compound & space group & case & measured & functional & volume [Å³/atom] \\
\hline
CaAuBi & #194 & at 2 GPa & CaAuBi (F-43m) at ambient pressure: volume 26.80 Å³/atom (diffraction) & PBEsol & 25.3 \\
RhCuAl₃ & #107 & - & - & r2SCAN & 13.7 \\